First-principles data

1. barbosalite (Fe₃(PO₄)₂(OH)₂): r2SCAN+U avg. on-site spring constant k of Fe 229 N/m, avg. on-site spring constant k of H 258 N/m, avg. on-site spring constant k of P 984 N/m, avg. on-site spring constant k of O 352 N/m
2. defect chalcopyrite CdGa₂Te₄: r2SCAN and r2SCAN+rVV10 ε_s 11.4
3. Ge1 Rb1 S5 Ta1 [P1̄]: r2SCAN+rVV10 ΔE_hull 0.0 meV per atom, cohesion energy 4.58 eV/atom, ρ 4.19 g/cm^3, DFT+SOC formation energy -1.004 eV/atom; vs observed: Ge1 Rb1 S5 Ta1 (triclinic): density = 4.149 g/cm³ (calculated from X-ray cell)
4. B2 Ge2 O5 [P1]: DFT (r2SCAN) Ge-projected mean phonon frequency 171 1/cm, B-projected mean phonon frequency 863 1/cm, O-projected mean phonon frequency 526 1/cm
5. Ba1 Ge1 O8 V2 [P3̄]: DFT (r2SCAN) maximum phonon frequency 999 1/cm, maximum longitudinal phonon frequency at the Gamma point 975 1/cm, DOS-weighted average phonon frequency ω_av 399 1/cm, Debye characteristic temperature from the first moment of the phonon spectrum 766 K, largest gap in the vibrational density of states (VDOS) 246 1/cm, ZPVE 74.3 meV per atom
6. Ca4 F5 N1 [Immm], at 300 K: DFT (r2SCAN) cubic anharmonicity of the forces at classical thermal amplitudes as a percentage of the harmonic term 19, four-phonon share of heat-carrying phonon scattering in per cent 12, percentage of lattice thermal conductivity from wave-like tunnelling 10
7. B2 ScIr [Pm-3m]: DFT (r2SCAN) F_vib(50 K) 33 meV per atom, F_vib(100 K) 30 meV per atom, F_vib(200 K) 13 meV per atom, F_vib(298 K) -15 meV per atom, F_vib(600 K) -143 meV per atom, F_vib(1000 K) -372 meV per atom
8. Ba1 Ca1 Mo1 O6 Sr1 [F4̄3m]: DFT (r2SCAN) (remark: has imaginary modes; without LO-TO splitting) highest phonon wavenumber at q = 0 (without LO–TO splitting) 833 1/cm
9. F5 V1 [P2₁2₁2₁]: r2SCAN+rVV10 avg. on-site spring constant k of V 714 N/m, avg. on-site spring constant k of F 186 N/m
10. PrCo2Ge2 [I4/mmm]: DFT (r2SCAN) one-dimensional r.m.s. amplitude of vibration of praseodymium atoms at 0 K 0.034 Å, one-dimensional r.m.s. amplitude of vibration of cobalt atoms at 0 K 0.041 Å, one-dimensional r.m.s. amplitude of vibration of germanium atoms at 0 K 0.039 Å
11. B6 Fe1 O18 Sr6 Y1 [R3̄]: r2SCAN+U one-dimensional r.m.s. amplitude of vibration of strontium atoms at 0 K 0.041 Å, one-dimensional r.m.s. amplitude of vibration of yttrium atoms at 0 K 0.036 Å, one-dimensional r.m.s. amplitude of vibration of iron atoms at 0 K 0.039 Å, one-dimensional r.m.s. amplitude of vibration of boron atoms at 0 K 0.052 Å, one-dimensional r.m.s. amplitude of vibration of oxygen atoms at 0 K 0.059 Å
12. orthorhombic-I HfO₂ [Pbca]: DFT (r2SCAN) (remark: without LO-TO splitting) highest phonon wavenumber at q = 0 (without LO–TO splitting) 784 1/cm; vs observed: HfO2 (P21/c): highest zone-centre phonon = 773 cm⁻¹ (Raman scattering)